DFT results

CaFeNiAs2 [No. 119] was studied in HSEsol (remark: not the ground state), where its net spin moment equals 0.6 μ_B/atom. As measured, CaFeNiAs2 (alloy, I4/mmm) has a saturation moment per atom of 0.04 μB (1.8 K, SQUID magnetization isotherm). Within HSE, the (110) surface plane of MnFe2Ge [No. 216] (film 6.0 angstroms in thickness) is found to have an electronic DOS in a window of about ±0.2 eV centered on the Fermi energy of 0.214 states/eV per atom, a spin polarization near the Fermi level of -3.27 % and a maximum site-projected spin moment of 3.932 μ_B. N substituting for O (3-fold site) in NaNiAsO4 [R-3] (1 in 24) was studied in r²SCAN, where its cell parameter a equals 4.943 Å, its unit-cell edge length c equals 26.35 Å, its mean shortest interatomic distance from the doping site equals 1.787 Å and its volumetric strain based on volume per atom equals -0.278 %. The (11-20) surface plane of Co4Pd [No. 166] (film 6.3 angstroms in thickness) was studied in GGA-PBEsol, where its work function equals 4.6 eV. Within GGA-PBEsol, a neutral In-on-Ga antisite (site 1 of 4) in MgIn2Ga9 [No. 123] (24 atoms/cell) is found to have an electronic DOS in a window of about ±0.4 eV centered on the Fermi energy of 0.412 states/eV per atom. Within DFT-LDA, Cd substituting for Bi in rhombohedral Bi [R-3m] (1 in 32) (remark: doubtful: it relaxed to a cell whose proportions differ from the given one's by over 8%) is found to have a substitution energy of 0.6 eV. Within GGA-PBEsol, the (001) surface plane of Mg2GaAl2 [No. 10] (film 20.7 angstroms in thickness) is found to have a surface formation energy of 1.0 J m⁻². The (100) surface of Ca2AsH [P4/nmm] (8.7 Å film) was studied in DFT-LDA, where its calculated energy gap equals 1.2 eV. In3Bi3Se3S5 [No. 1] was studied in GGA-PBEsol, where its formation energy equals -0.4 eV/atom. Zn2InPN4 [No. 31] was studied in r2SCANh, where its calculated energy gap equals 2.7 eV. Within HSE, the (100) surface plane of Ta5Ga3 [No. 140] (film 10.2 angstroms in thickness) is found to have a work function of 4.4 eV. The (111) surface plane of Cs2BiF6 [No. 225] (film 10.7 angstroms in thickness) was studied in DFT-LDA, where its work function equals 5.9 eV. Zr2HfMoC4 [No. 10] was studied in r²SCAN, where its electronic DOS in a window of about ±0.4 eV centered on the Fermi energy equals 0.337 states/eV per atom. A (11-20) slab of Zr4GeC2As (~8 Å thick) was studied in r²SCAN, where its electronic DOS in a window of about ±0.2 eV centered on the Fermi energy equals 0.364 states/eV per atom. Within GGA-PBEsol, Sr2HfPbO6 [No. 14] is found to have a calculated minimum vertical band gap of 2.608 eV. The (100) surface plane of HfTi2SiO8 [No. 35] (film 9.6 angstroms in thickness) was studied in MACE-MPA-0 (machine-learned potential), where its surface formation energy equals 0.6 J m⁻².